Formula & Space group & Case & Method & Remark & Valence band maximum below the vacuum level [eV] & measured \\
\hline
Li$_{5}$LuNd$_{4}$S$_{8}$Se$_{2}$ & No. 166 & (0001)-oriented surface & r2SCAN & 4f levels left out & 4.61 & - \\
Na2TiO3 & Cmc21 & (100) surface & r2SCAN & - & 5.11 & - \\
fluorite-type strontium fluoride & - & (111)-oriented surface & r2SCAN & - & 8.10 & SrF2 (Fm-3m): ionisation energy 10.96 eV (printed as work function, counted from valence band top) \\
zinc-blende InAs & F-43m & (110) surface & PBE & - & 4.84 & ionisation energy 5.42 eV ((110) face) \\